Simulation summary

| Formula | Symmetry | Method | Average volume per atom [Å^3/atom] | experiment |
|---|---|---|---|---|
| Cs₂LiAlAs₂ | Cmce, #64 | optB86b-vdW | 28.2 | - |
| Er₁₆Ru₃Rh₃Pt₄₂ | R3m, #160 | DFT (r2SCAN) | 16.7 | - |
| HfTi2O3 | P-62m | DFT (r2SCAN) | 10.9 | - |
| K₂W₂O₇ | P2₁/c, #14 | r²SCANh | 14.5 | volume 14.36 Å³/atom (diffraction) |
| Nb₃Mo₃Te₈ | R3, #146 | r²SCAN+rVV10 | 26.4 | - |
| EuYPd6 | P4/mmm | DFT (r2SCAN) | 17.5 | - |
| NaHf₈Cu₄Si₈P₄Te₂Se₂Cl | I4/mmm, #139 | r²SCAN+rVV10 | 17.5 | - |
| CoNi₂Bi₂S₂ | I2₁2₁2₁, #24 | r²SCAN+rVV10 | 17.9 | - |